With HSEsol, we obtain for AsBrCaTi (space group Pmm2, No. 25) a theoretical band gap of 0.0 eV.
Calculations on ordered W0.75Mo0.25S2 (space group P-6m2, No. 187) (-2.25% equibiaxial strain in (0001), other strain components zero) with PBE+D3(BJ) yield a lowest optical phonon at the zone centre (negative if imaginary) of 22.82 cm⁻¹ and a mean electronic relative permittivity of 11.98.
With LDA, we obtain for ordered Cd0.5Zn0.5S (space group P-4m2, No. 115) ([110] axis strained uniaxially by +2%) a hole mass (harmonic mean over directions) of 0.299 m_e, an energy relative to the unstrained cell of 1.048 meV/atom and a uniaxial stress, positive in tension of 0.875 GPa.
With PBE, we obtain for LaMn2Ge2 (space group I4/mmm) (-1.5% biaxial strain in the (001) plane) a strain normal to the (001) plane of 1.734 %.
Calculations on Ni3PdRu4Si4 (space group Pm, No. 6) with PBEsol yield a density of states within about 0.4 eV of the Fermi level of 0.716 states/eV per atom.
Calculations on Br2FNaSn (space group P4/mmm, No. 123) with PET-MAD-S 1.6 (machine-learned potential) (remark: without LO-TO splitting) yield a top optical phonon of 154 cm-1.
Calculations on CdP2SnS6 (space group R-3) (R-3 order with 0% unlike pairs) with LDA (remark: doubtful: it includes the strain energy of another functional's geometry) yield an energy relative to the R3 order of 8.061 meV/atom.
Calculations on CoFe2Ni (space group P2/m, No. 10) ([010] axis strained uniaxially by +2%) with PBEsol yield a lattice constant a of 2.405 Å, a lattice constant b of 4.009 Å, a lattice constant c of 4.576 Å, a density of 8.720 g/cm³, a mean distance to the nearest neighbour of 2.405 Å and a shortest distance from Ni to its first shell of neighbours of 2.405 Å.
Measurements on ZnTe (P63mc) find a volume of 27.59 Å³/atom (diffraction). Calculations on hexagonal zinc telluride (space group P6_3mc, No. 186) with MACE-MPA-0 (machine-learned potential) yield a volume of 30 Å³/atom.
Calculations on Fe2Si2Zr (space group I4/mmm, No. 139) (biaxial ε∥ = -1.2%, (001) plane) with MACE-MPA-0 (machine-learned potential) yield an energy relative to the unstrained cell of 1.245 meV/atom and a mean in-plane stress, positive in tension of -1.194 GPa.
With PBE, we obtain for Co3NiPtSi5 (space group P4mm, No. 99) a lattice constant a of 2.805 Å, a lattice constant c of 14.81 Å, a density of 8.136 g/cm³ and a mean distance to the nearest neighbour of 2.447 Å.
When MgO (rock salt, Fm-3m) is measured, the band gap is 7.83 eV. With HSE06@PBE, we obtain for B3 magnesia a theoretical smallest direct gap of 5.049 eV.
With GW (G0W0 from PBEsol), we obtain for RbAlO2 (space group Fd-3m) a theoretical smallest direct gap of 5.809 eV.
Experiment gives unstrained MgSnN2 (alloy, Fm-3m) a band gap of 2.3 eV. Calculations on magnesium tin nitride (space group P3m1, No. 156) (biaxial ε∥ = +1.6%, (11-20) plane) with revPBE yield a theoretical band gap of 0.0 eV.
Calculations on a 2D slab of GaSbSeTe2 with PBE+D3(BJ) (remark: doubtful) yield an ionization energy of 4.7 eV.
Calculations on B2 TiCu (space group Pm-3m) with PBE (remark: doubtful) yield a density of states within about 0.2 eV of the Fermi level of 0.766 states/eV per atom and a spin polarisation near the Fermi level of -4.45 %.
Calculations on Mg6S3Te2Se (space group P31m) (+0.5% biaxial strain in the (0001) plane) with PBE yield an energy relative to the unstrained cell of 0.315 meV/atom and a mean in-plane stress, positive in tension of 0.369 GPa.
With rev-vdW-DF2, we obtain for Mo3S4Te4W (space group P3m1, No. 156) ([11-20] axis strained uniaxially by -0.75%) a volume of 21 Å³/atom.
With PBE0@PBE, we obtain for zinc metasilicate (space group C2/m, No. 12) ([010] axis strained uniaxially by +3%) a theoretical smallest direct gap of 5.330 eV.
Calculations on ordered Hf0.25Zr0.75O2 (space group P-4m2, No. 115) ([001] axis strained uniaxially by +2.4%) with PBEsol yield a mean electron mass of 0.91 m_e.
With r2SCAN, we obtain for rhodium monotelluride (space group P6_3mc, No. 186) a density of states within about 0.2 eV of the Fermi level of 0.581 states/eV per atom and an energy relative to the P63/mmc structure of 201.9 meV/atom.
Calculations on ordered Ta0.5Nb0.5N (space group P3m1, No. 156) with AM05 yield a density of states within about 0.2 eV of the Fermi level of 0.252 states/eV per atom and a mean Fermi velocity of 3.294 10⁵ m/s.
Calculations on B6N5P (space group P-6m2, No. 187) with r²SCAN+D3(BJ) (remark: doubtful) yield an energy of formation of -0.6 eV/atom.
With MACE-MPA-0 (machine-learned potential), we obtain for Ir5Rh (space group Pmm2, No. 25) a volume of 14 Å³/atom.
Calculations on Ba2RuPbO6 (space group P4/mmm) (+1.2% uniaxial strain along [100]) with PBEsol yield a net moment of 0.3 μB/atom.
Experiment gives unstrained CrTe (NiAs type, P63/mmc) an ordered moment of 2.45 μB (for Cr). Calculations on NiAs-type chromium monotelluride (biaxial ε∥ = +1.2%, (11-20) plane) with PBEsol yield a density of states within about 0.2 eV of the Fermi level of 0.717 states/eV per atom, a spin polarisation near the Fermi level of 38.68 %, a largest spin moment on one atom of 3.091 μB, an energy relative to the unstrained cell of 0.947 meV/atom and a mean in-plane stress, positive in tension of 0.924 GPa.
With PET-MAD-S 1.6+D3(BJ) (machine-learned potential), we obtain for Hg2MgS4Zn (space group P3m1, No. 156) (P3m1 ordered phase, 10% dissimilar pairs) an energy of formation of -0.8 eV/atom.
Calculations on Bi2FeO6Sc (space group R3, No. 146) (+2% equibiaxial strain in (0001), other strain components zero) with PBE+U yield a hole mass (harmonic mean over directions) of 1.675 m_e and a largest spin moment on one atom of 4.236 μB.
With LDA, we obtain for CuO4Sn2Zn (space group P4/nmm, No. 129) a net moment of 0.0 μB/atom.
Calculations on monoclinic zirconium oxide ([010] axis strained uniaxially by +0.75%) with r2SCAN yield a mean electron mass of 1.37 m_e.
With LAK, we obtain for S3Se3Te2Ti4 (space group Pm, No. 6) (lattice fixed to that of Mo4S3Se3Te2) (remark: doubtful) a density of states within about 0.4 eV of the Fermi level of 0.533 states/eV per atom.
Calculations on ordered Na0.5Li0.5S (space group P3m1, No. 156) with PBE+D3(BJ)-ATM yield a hole mass (harmonic mean over directions) of 1.435 m_e.